Computed values

delta-molybdenum mononitride [P6₃mc], -1.5% biaxial strain in the (0001) plane by DFT-PBEsol → atomic volume 9.6 Å³/atom [measured: unstrained MoN (P63mc): volume = 10.01 Å³/atom (diffraction)]
boron nitride [Fmm2] by DFT (LDA) → atomic volume 8.8 Å³/atom [measured: BN (F-43m): volume = 5.91 Å³/atom (diffraction)]
alpha-tin [Fd3̄m] by DFT-PBE → atomic volume 37.4 Å³/atom [measured: volume = 34.19 Å³/atom (diffraction)]
GaAlN₂ [P3m1], -1.5% uniaxial strain along [0001] by DFT-PBE → atomic volume 11.1 Å³/atom
SiGe [C2/m] by DFT-PBEsol → atomic volume 21.5 Å³/atom
MgZnTe2 [P3m1] by DFT (LDA) → atomic volume 30.3 Å³/atom
Si₂GeO₆ [C2], +3.6% biaxial strain in the (001) plane by SevenNet-0 (machine-learned potential) → atomic volume 14.5 Å³/atom
Zr₂Ti₃N₅ [C2/m], +1% uniaxial strain along [001] by DFT-PBEsol → atomic volume 10.4 Å³/atom
NiCu₃ [R3̄m], -2% biaxial strain in the (0001) plane by CHGNet 0.3.0 (machine-learned potential) → atomic volume 11.3 Å³/atom
YScGa4N6 [Cm], -1.6% biaxial strain in the (100) plane by DFT-PBEsol → atomic volume 12.5 Å³/atom
Ti₃V₂CN₄ [R3m] by DFT-PBEsol → atomic volume 9.0 Å³/atom
CaGe₂SiS₅ [Cm] by DFT-PBE → atomic volume 21.7 Å³/atom
HfZrTa₃NbC₆ [Cm], +1.5% uniaxial strain along [001] by SevenNet-0 (machine-learned potential) → atomic volume 11.8 Å³/atom
Pb3GeSn2 [Imm2] by MACE-MPA-0 (machine-learned potential) → atomic volume 36.7 Å³/atom
Ir₂PtNiSi₄ [Pm], +1.2% biaxial strain in the (100) plane by DFT-PBEsol → atomic volume 14.1 Å³/atom
InGaO₃ [Cm], -1% uniaxial strain along [010] by SevenNet-0 (machine-learned potential) → atomic volume 12.7 Å³/atom [measured: unstrained InGaO3 (P63/mmc): volume = 11.42 Å³/atom (diffraction)]
ScBi₂GaO₆ [R3] by DFT-PBE → atomic volume 13.3 Å³/atom
Li2BaSrH6 [P4/mmm] by DFT-PBEsol → atomic volume 11.5 Å³/atom
shandite-type Ni₃In₂S₂, -1.5% uniaxial strain along [0001] by PET-MAD-S 1.6 (machine-learned potential) → atomic volume 16.0 Å³/atom
In₄SeS [P3m1] by rev-vdW-DF2 → atomic volume 26.4 Å³/atom
ilmenite cadmium metastannate by PET-MAD-S 1.6 (machine-learned potential) → atomic volume 13.0 Å³/atom
Ca₃BN₃ [P4/mmm], +2.25% uniaxial strain along [100] by DFT-PBEsol → atomic volume 14.5 Å³/atom [measured: unstrained Ca3BN3 (P4/mmm): volume = 14.78 Å³/atom (diffraction)]
B2 HfRu [Pm-3m] by DFT-PBE → atomic volume 17.1 Å³/atom [measured: volume = 16.77 Å³/atom (diffraction)]
PbCdSeTe [R3m], +1.6% uniaxial strain along [0001] by AM05 → atomic volume 28.0 Å³/atom